{"compound": "orthorhombic tantalum zinc boride Ta4ZnB4", "space_group": "Immm, no. 71", "method": "PBE", "formation energy [eV per atom]": -0.6}
{"compound": "hexagonal manganese tin antimonide Mn4SnSb3", "space_group": "P63/mmc, no. 194", "method": "r2SCAN", "density [g/cm³]": 6.83, "energy above competing phases [meV/atom]": 7, "cohesive energy [eV/atom]": 3.16, "states at Fermi level [per eV per atom]": 0.41}
{"compound": "body-centered cubic lead", "method": "r2SCAN", "calculated band gap [eV]": 0.0, "experiment": "Pb (Fm-3m): band gap 0 eV (a metal, no gap)"}
{"compound": "trigonal CoBr2Cl2", "space_group": "P-3m1, no. 164", "method": "r²SCAN+rVV10", "density [g/cm³]": 3.87, "energy above competing phases [meV/atom]": 106, "cohesive energy [eV/atom]": 2.65}
{"compound": "Sr8Fe3N8", "space_group": "C2/m", "method": "PBE", "density [g/cm³]": 4.50, "energy above competing phases [meV/atom]": 27, "cohesive energy [eV/atom]": 4.30, "states at Fermi level [per eV per atom]": 0.28}
{"compound": "rhombohedral EuSO4 (europium(II) sulfate)", "space_group": "R3m, no. 160", "method": "r²SCAN+rVV10", "remark": "the magnetic order is undecided", "magnetic moment [μB per atom]": 1.2}
{"compound": "monoclinic ordered Ta0.5Nb0.5O2I", "space_group": "P21/m, no. 11", "method": "HSE06", "calculated band gap [eV]": 1.5}
{"compound": "tetragonal LiGaTe2 (lithium gallium telluride)", "space_group": "P41212, no. 92", "method": "HSE06", "calculated least direct gap [eV]": 2.47, "experiment": "LiGaTe2 (chalcopyrite, I-42d): band gap 2.41 eV (single crystal, 298 K)"}
{"compound": "VF4", "space_group": "P21/c", "system": "bands: r2scan", "method": "constrained RPA (on r²SCAN's bands without spin)", "repulsion U in the frontier d bands by constrained RPA [eV]": 3.6, "ratio U/W of the frontier d bands by constrained RPA": 3.89, "ratio of the cost of moving an electron between two ions to its orbitals' spread by hopping": 3.86}
{"compound": "monoclinic LiNiO2 (lithium nickel oxide)", "space_group": "P2/c, no. 13", "method": "PBE+U", "density [g/cm³]": 4.58, "states at Fermi level [per eV per atom]": 0.17, "experiment": "LiNiO2 (R-3m): density 4.78 g/cm³"}
{"compound": "rhombohedral RbSb2O3Br", "space_group": "R3m, no. 160", "method": "r²SCAN+rVV10", "magnetic moment [μB per atom]": 0.0}
{"compound": "triclinic GdWO4Br (gadolinium bromotungstate)", "space_group": "P-1, no. 2", "method": "r²SCAN+rVV10", "volume [Å³ per atom]": 18}